Calculated properties

[LDA (VWN)] tetragonal La2Cu2In (P4/mbm, No. 127): near-Fermi-level density of states (DOS, window half-width ≈ 0.2 eV) = 0.768 states/eV per atom
[LAK] TiVN2 (Pmm2), +2% biaxial strain in the (010) plane: near-Fermi-level density of states (DOS, window half-width ≈ 0.2 eV) = 0.793 states/eV per atom, mean carrier speed at the Fermi energy = 1.990 10⁵ m/s, energy difference ΔE with respect to the unstrained lattice = 15.74 meV atom⁻¹, mean in-plane stress (negative in compression) = 13.36 GPa
[r²SCAN] TiVCu2 (Pmm2): near-Fermi-level density of states (DOS, window half-width ≈ 0.2 eV) = 0.763 states/eV per atom, mean carrier speed at the Fermi energy = 3.364 10⁵ m/s
[r²SCAN] B2 PtAl, +1.5% biaxial strain in (001), no Poisson relaxation: near-Fermi-level density of states (DOS, window half-width ≈ 0.2 eV) = 0.323 states/eV per atom, energy difference ΔE with respect to the unstrained lattice = 8.707 meV atom⁻¹, mean in-plane stress (negative in compression) = 5.960 GPa
[GGA-PBE] tetragonal La2TiFeO6 (P4/mmm, No. 123): near-Fermi-level density of states (DOS, window half-width ≈ 0.2 eV) = 0.331 states/eV per atom, spin polarization around the Fermi energy = -38.72 %, largest on-site spin moment = 2.778 Bohr magnetons
[LDA] FeBi2Se4, two-dimensional crystal, biaxially strained in plane by +1.5% (remark: doubtful): near-Fermi-level density of states (DOS, window half-width ≈ 0.2 eV) = 0.847 states/eV per atom
[GGA-PBE] KInSn (F-43m) (remark: doubtful): near-Fermi-level density of states (DOS, window half-width ≈ 0.2 eV) = 0.094 states/eV per atom
[r²SCAN] rhombohedral ZrW3TiC5 (R3m, No. 160), +2.4% equibiaxial strain in (0001): near-Fermi-level density of states (DOS, window half-width ≈ 0.2 eV) = 0.377 states/eV per atom
[SCAN] WC-type niobium nitride (P-6m2, No. 187), +2.25% biaxial strain in (0001), no Poisson relaxation: near-Fermi-level density of states (DOS, window half-width ≈ 0.2 eV) = 0.097 states/eV per atom, energy difference ΔE with respect to the unstrained lattice = 25.92 meV atom⁻¹, mean in-plane stress (negative in compression) = 16.59 GPa
[r²SCAN] fluorite-type cobalt disilicide (Fm-3m, No. 225), at a pressure of 6 GPa: near-Fermi-level density of states (DOS, window half-width ≈ 0.2 eV) = 0.311 states/eV per atom, mean carrier speed at the Fermi energy = 8.032 10⁵ m/s, temperature of fusion (T_fus) = 2014 K [measured: CoSi2 (CaF2 type, Fm-3m) at ambient pressure: melting point 1326 °C]
[r²SCAN] tetragonal tin monophosphide, -3% biaxial strain in (001), no Poisson relaxation: near-Fermi-level density of states (DOS, window half-width ≈ 0.2 eV) = 0.219 states/eV per atom, mean carrier speed at the Fermi energy = 14.79 10⁵ m/s
[GGA-PBEsol] awaruite (Ni3Fe): near-Fermi-level density of states (DOS, window half-width ≈ 0.2 eV) = 0.745 states/eV per atom, mean carrier speed at the Fermi energy = 3.262 10⁵ m/s, spin polarization around the Fermi energy = -59.06 %, largest on-site spin moment = 2.914 Bohr magnetons [measured: ordered moment 2.97 μB (for Fe, neutron diffraction)]
[GGA-PBE] Ag2CuAl2 (R3m): near-Fermi-level density of states (DOS, window half-width ≈ 0.2 eV) = 0.228 states/eV per atom
[GGA-PBE] tetragonal WSi2 (I4/mmm), -1.2% biaxial strain in the (001) plane: near-Fermi-level density of states (DOS, window half-width ≈ 0.2 eV) = 0.097 states/eV per atom, energy difference ΔE with respect to the unstrained lattice = 6.395 meV atom⁻¹, mean in-plane stress (negative in compression) = -6.399 GPa
[r²SCAN] hexagonal Zr3As (P63/mmc, No. 194): near-Fermi-level density of states (DOS, window half-width ≈ 0.2 eV) = 1.024 states/eV per atom
[WC] ordered PtS0.5Te0.5, two-dimensional crystal, +1% uniaxial strain along the shortest lattice vector: near-Fermi-level density of states (DOS, window half-width ≈ 0.2 eV) = 0.558 states/eV per atom
[r²SCAN+rVV10] trigonal TaReS2Te2 (P3m1, No. 156), -0.75% equibiaxial strain in (0001): near-Fermi-level density of states (DOS, window half-width ≈ 0.2 eV) = 0.824 states/eV per atom
[GGA-PBEsol] orthorhombic Pd5CoSi2Ge (Amm2, No. 38), [100] axis strained by -3%, remaining dimensions unchanged: near-Fermi-level density of states (DOS, window half-width ≈ 0.2 eV) = 0.439 states/eV per atom, energy difference ΔE with respect to the unstrained lattice = 8.851 meV atom⁻¹, stress along the uniaxial loading direction (positive for tension) = -6.916 GPa
[GGA-PBEsol] CuAl2B6 (C2/m), -2.4% biaxial strain in the (001) plane: near-Fermi-level density of states (DOS, window half-width ≈ 0.2 eV) = 0.176 states/eV per atom, energy difference ΔE with respect to the unstrained lattice = 9.931 meV atom⁻¹, mean in-plane stress (negative in compression) = -7.855 GPa
[r²SCAN] monoclinic Ag2Cu3InSn2 (Pm, No. 6), -1% equibiaxial strain in (100): near-Fermi-level density of states (DOS, window half-width ≈ 0.2 eV) = 0.330 states/eV per atom, energy difference ΔE with respect to the unstrained lattice = 1.578 meV atom⁻¹, mean in-plane stress (negative in compression) = -1.021 GPa
[GGA-PBE] orthorhombic Ta3Ru2Al3 (Pmm2, No. 25): near-Fermi-level density of states (DOS, window half-width ≈ 0.2 eV) = 0.558 states/eV per atom
[GGA-PBE] tetragonal NaSnSb (P4/nmm, No. 129) (remark: doubtful): near-Fermi-level density of states (DOS, window half-width ≈ 0.2 eV) = 0.375 states/eV per atom
[GGA-PBE] tetragonal HfNi6Al (P4/mmm, No. 123) (remark: doubtful): near-Fermi-level density of states (DOS, window half-width ≈ 0.2 eV) = 0.621 states/eV per atom
[r²SCAN] tetragonal KSnO3 (P4mm, No. 99): near-Fermi-level density of states (DOS, window half-width ≈ 0.2 eV) = 0.991 states/eV per atom